{"formula": "rhombohedral Sb2Ga2AlN5", "sg": "R3m", "xc": "DFT-PBEsol", "enthalpy of formation [eV atom⁻¹]": -0.10}
{"formula": "orthorhombic HfTaAl", "sg": "Ima2", "xc": "MACE-MPA-0 (machine-learned potential)", "remark": "doubtful: it relaxed to a cell whose proportions differ from the given one's by over 8%", "bulk elastic modulus [GPa]": 145}
{"formula": "tetragonal RhIrCu4", "sg": "P4/mmm", "xc": "hybrid DFT (HSE06)", "volume [Å^3/atom]": 12.7}
{"formula": "tetragonal SrPd2SiSb", "sg": "I4mm", "xc": "DFT (r2SCAN)", "ρ [g/cm^3]": 7.150, "average nearest-neighbor distance [Å]": 2.681, "a-axis lattice constant [Å]": 4.454, "lattice parameter c [Å]": 10.54, "average Sb-site bond length (5 nearest neighbors) [Å]": 2.700}
{"formula": "orthorhombic TaTi2", "sg": "Cmmm", "xc": "PET-OMat-S (machine-learned potential)", "volume [Å^3/atom]": 17.4}
{"formula": "monoclinic InAl3AsPSb2", "sg": "Cm", "xc": "DFT-PBEsol", "enthalpy of formation [eV atom⁻¹]": -0.20}
{"formula": "full-Heusler Co2FeIn", "xc": "DFT-PBEsol", "volume [Å^3/atom]": 12.7, "experimental value": "volume = 11.67 Å³/atom (diffraction)"}
{"formula": "cubic RhAuCu4", "sg": "F-43m", "xc": "HISS", "remark": "without LO-TO splitting", "highest phonon wavenumber at q = 0 (without LO–TO splitting) [cm-1]": 360}
{"formula": "LaLiSTe", "sg": "R-3m", "case": "+0.75% biaxial strain in the (10-10) plane", "xc": "DFT (r2SCAN)", "remark": "without LO-TO splitting", "highest phonon wavenumber at q = 0 (without LO–TO splitting) [cm-1]": 307}
{"formula": "beta-Ti3Au", "sg": "Pm-3n", "xc": "PET-MAD-S 1.6 (machine-learned potential)", "enthalpy of formation [eV atom⁻¹]": -0.39}
{"formula": "MgCd2S2Te", "sg": "Imm2", "xc": "OFR2", "calculated energy gap [eV]": 1.27}
{"formula": "orthorhombic Au3In", "sg": "Pmmn", "case": "-0.75% biaxial strain in the (001) plane", "xc": "DFT-PBEsol", "remark": "without LO-TO splitting", "highest phonon wavenumber at q = 0 (without LO–TO splitting) [cm-1]": 163}
{"formula": "trigonal Ga4P2AsSb", "sg": "P3m1", "case": "-1% uniaxial strain along [1-100]", "xc": "GFN1-xTB (tight binding)", "E_strain [meV/atom]": 0.563, "uniaxial normal stress (compression negative) [GPa]": -0.788}
{"formula": "tetragonal Nb4WCr", "sg": "P4/mmm", "xc": "LAK", "electronic density of states near the Fermi level (within about 0.2 eV) [states/eV per atom]": 1.066}
{"formula": "monoclinic Na2LaBiTeS3", "sg": "Pm", "case": "+0.5% uniaxial strain along [001]", "xc": "DFT (LDA)", "calculated Eg^dir [eV]": 1.874}
{"formula": "CaZn2Si2", "sg": "P63/mmc", "xc": "DFT (LDA)", "calculated energy gap [eV]": 0.00}
{"formula": "rhombohedral Sn2Pb3Se2Te3", "sg": "R3m", "case": "-1.6% uniaxial strain along [1-100]", "xc": "hybrid DFT (HSE06)", "calculated Eg^dir [eV]": 0.578}
{"formula": "monoclinic In2Sc3P3N2", "sg": "C2/m", "xc": "SOGGA", "electronic density of states near the Fermi level (within about 0.4 eV) [states/eV per atom]": 0.163}
{"formula": "tetragonal Sr4Sc4In3Ga", "sg": "I4mm", "xc": "PET-MAD-S 1.6 (machine-learned potential)", "volume [Å^3/atom]": 31.4}
{"formula": "trigonal AuCuCoSn", "sg": "P3m1", "xc": "DFT (r2SCAN)", "enthalpy of formation [eV atom⁻¹]": 0.26}
{"formula": "cubic Ni2SiO4", "sg": "Fd-3m", "case": "+3% biaxial strain in the (111) plane", "xc": "DFT (r2SCAN)", "largest local magnetic moment (spin contribution) [μB]": 1.688, "E_strain [meV/atom]": 19.26, "mean in-plane stress (negative in compression) [GPa]": 10.77, "experimental value": "unstrained Ni2SiO4 (Pnma): ordered moment = 2.03 μB (for Ni, 2 K, neutron powder diffraction)"}
{"formula": "triclinic TiAgF6", "sg": "P-1", "case": "+1.5% biaxial strain in the (001) plane, other dimensions held", "xc": "hybrid DFT (HSE06)", "net magnetization [Bohr magnetons per atom]": 0.12}
{"formula": "I", "sg": "P2/c", "case": "-2% biaxial strain in the (001) plane", "xc": "TASK", "calculated Eg^dir [eV]": 1.220, "experimental value": "unstrained I (Cmce): band gap = 1.35 eV (electrical and photoconductivity measurements)"}
{"formula": "Sr3Si5", "sg": "P-62m", "xc": "hybrid DFT (HSE06)", "remark": "without LO-TO splitting", "highest phonon wavenumber at q = 0 (without LO–TO splitting) [cm-1]": 456}
{"formula": "CsCaP", "sg": "P4/nmm", "case": "at 4 GPa", "xc": "WC", "calculated energy gap [eV]": 1.44}
{"formula": "orthorhombic RhCu2In", "sg": "Cmmm", "xc": "DFT (LDA)", "electronic density of states near the Fermi level (within about 0.4 eV) [states/eV per atom]": 0.294}
{"formula": "orthorhombic Ni2Ta4S7O5", "sg": "Amm2", "xc": "hybrid DFT (HSE06)", "remark": "doubtful: the cell and its end members may not have kept one structure", "E_mix (ref. NiTa2O6 and NiTa2S6, both P42/mnm) [meV/atom]": 77.74}
{"formula": "orthorhombic CsBi2F7", "sg": "Cmmm", "case": "at 7.5 GPa", "xc": "MS0", "volume [Å^3/atom]": 17.6}
{"formula": "cubic ZrWMo2", "sg": "Fm-3m", "xc": "MACE-MPA-0 (machine-learned potential)", "vL (polycrystal) [km s⁻¹]": 5.664, "transverse sound velocity vt of the polycrystalline aggregate [km s⁻¹]": 2.576, "Debye temperature ΘD from the average sound velocity [K]": 335.6}
{"formula": "monoclinic KAgAcScSe4", "sg": "P2/m", "xc": "EV93", "remark": "doubtful", "effective mass of electrons [m0]": 0.65}
{"formula": "KAuH3", "sg": "I4/mmm", "xc": "DFT-PBEsol", "remark": "doubtful", "static εr": 13.4}
{"formula": "orthorhombic Al4NAs3", "sg": "Amm2", "case": "+1% biaxial strain in the (010) plane", "xc": "r²SCAN-L", "remark": "doubtful: the average over energy may be far from the value at the Fermi level itself, and can even change the other way", "electronic density of states near the Fermi level (within about 0.2 eV) [states/eV per atom]": 0.097}